First-principles data

- WSSe (space group P-6m2): DFT (LDA) volume per atom 18.3 A^3/atom
- ordered PbS0.6Se0.4 (space group R-3m, No. 166): hybrid DFT (HSE06) computed min. direct gap 0.709 eV
- SnTiS4 (space group P-3m1, No. 164), biaxially strained by +2.4% in the (0001) plane: DFT (LDA) (remark: without LO-TO splitting) top zone-centre optical mode 361 cm⁻¹
- aluminium trichloride (AlCl3), nanosheet, in-plane ε_xx = ε_yy = -1%: DFT (r2SCAN) (remark: doubtful) electron band mass 1.26 m₀
- Ba2HgFeS4 (space group P4/mmm), +0.5% biaxial strain in the (110) plane: HSEsol maximum local spin moment 3.276 μ_B
- zinc metasilicate (ZnSiO3) (space group R32, No. 155), uniaxial strain ∥ [11-20]: +4.5%, transverse dimensions constant: DFT-PBE electron band mass 0.30 m₀
- In2GaP3 (space group I-4m2): DFT-PBEsol lowest zone-centre optic mode frequency (negative when imaginary) 63.04 cm⁻¹
- Pb4SSe2Te (space group C2/m, No. 12): DFT-PBE volume per atom 30.7 A^3/atom
- trilithium arsenide (Li3As) (space group P63/mmc, No. 194): DFT-PBEsol volume per atom 15.7 A^3/atom; vs experiment: volume 16.27 Å³/atom (diffraction)
- W3S5Se (space group Cm, No. 8), biaxially strained by +1% in the (001) plane: PBE+D3(BJ) E_strained − E_unstrained 3.119 meV/atom, half-trace of the in-plane stress tensor (compression negative) 2.762 GPa
- Cd4PTe2Br (space group Pmm2): PET-MAD-S 1.6 (machine-learned potential) enthalpy of formation -0.53 eV atom⁻¹
- SnAl2O5 (space group Cmcm, No. 63), biaxially strained by +0.8% in the (001) plane: DFT-PBEsol volume per atom 11.1 A^3/atom
- niobium monoarsenide (NbAs) (space group I41md, No. 109), biaxially strained by +2% in the (110) plane: DFT (LDA) volume per atom 17.6 A^3/atom; vs experiment: unstrained NbAs (I41md): volume 17.39 Å³/atom (diffraction)
- ordered Hf0.5Zr0.5O2 (space group P-4m2, No. 115), +3% uniaxial deformation along [001]: HSE06@PBE computed min. direct gap 6.412 eV
- CdVSc (space group I4mm, No. 107): AM05 (remark: doubtful: it includes the strain energy of another functional's geometry) enthalpy of formation 0.14 eV atom⁻¹
- Al4Ba (space group I4/mmm, No. 139): DFT (r2SCAN) DOS near E_F (about ±0.2 eV) 0.243 states/eV per atom, m.p. 1308 K; vs experiment: melting point 1104 °C (Al4Ba type)
- Nb4CN3 (space group Cmmm, No. 65), +2.25% shear deformation between [001] and [010]: r2SCAN+rVV10 DOS near E_F (about ±0.2 eV) 0.379 states/eV per atom
- TeSe (space group F-43m): optB88-vdW (remark: doubtful: it includes the strain energy of another functional's geometry) enthalpy of formation 0.49 eV atom⁻¹
- WO3 (space group P4/nmm): rSCAN computed electronic band gap 0.88 eV; vs experiment: WO3 (γ, monoclinic I): band gap 2.6 eV (298 K)
- Ga6ZnSiN8 (space group P-42m, No. 111), +3.6% shear deformation between [110] and [001]: HSE06@PBE computed electronic band gap 3.05 eV
- La3AlC (space group Pm-3m), +3% biaxial strain in the (001) plane, other dimensions held: DFT-PBEsol computed electronic band gap 0.00 eV
- In3GaSe4 (space group P3m1), +2% biaxial strain in the (10-10) plane, other dimensions held: PBE+D3(BJ) nearest-neighbor distance averaged over all atoms 2.623 Å, minimum distance from Ga to its nearest neighbors 2.542 Å, longest Ga bond length in the first coordination shell 2.639 Å
- MoSe2, sheet: CHGNet 0.3.0 (machine-learned potential) (remark: without LO-TO splitting) top zone-centre optical mode 284 cm⁻¹
- ordered In0.5Ga0.5S, nanosheet, uniaxially strained by -0.5% along a shortest lattice vector: DFT-PBE E_vac − E_VBM 6.31 eV
- VZrHfN3 (space group P3m1, No. 156): DFT (LDA) (remark: doubtful) DOS near E_F (about ±0.4 eV) 0.570 states/eV per atom
- SnPdAg2 (space group Pm, No. 6), biaxially strained by -1.5% in the (100) plane: LAK DOS near E_F (about ±0.2 eV) 0.323 states/eV per atom
- CoFe6Mn (space group P4/mmm, No. 123), P4/mmm atomic arrangement with 0% mixed pairs: revPBE magnetic moment 2.08 μ_B/atom
- ordered Mo0.25W0.75S2 (space group Imm2, No. 44), -1.2% uniaxial deformation along [001]: PET-OMAD-S+D3(BJ) (machine-learned potential) volume per atom 16.4 A^3/atom
- Zn2MgO3 (space group P3m1, No. 156): HSE06@PBE computed electronic band gap 3.15 eV; vs experiment: Zn2MgO3 (alloy, P63mc): band gap 3.99 eV (film, optical transmission)
- Al3TaLaBa3O12 (space group Amm2, No. 38): DFT-PBEsol computed electronic band gap 0.00 eV
- AlGaAsSb (space group R3m, No. 160): PBE+D3(BJ) bulk modulus B 57 GPa
- disilicon dinitride oxide (Si2N2O) (space group Cmc21, No. 36), +1% uniaxial deformation along [100]: PET-OMat-S (machine-learned potential) lowest zone-centre optic mode frequency (negative when imaginary) 173.0 cm⁻¹